Simulation summary

Formula & Space group & measured & Method & Calculated largest eigenvalue gap in the neighborhood of the Fermi level [eV] & Calculated energy gap between occupied and unoccupied states [eV] \\
\hline
alpha-quartz GeO2 & P3221 & band gap 6.6 eV (hexagonal, quartz type) & HSE06@PBE & 5.263 & 5.263 \\
rhombohedral LAO & - & band gap 5.6 eV (single crystal, optical measurement) & r²SCANh & 5.390 & 5.390 \\
GeMg$_{2}$N$_{4}$Si & Pc & - & HSE06@PBE & 4.851 & 4.851 \\
ClCsFRb & P4mm & - & r²SCAN & 5.367 & 5.367 \\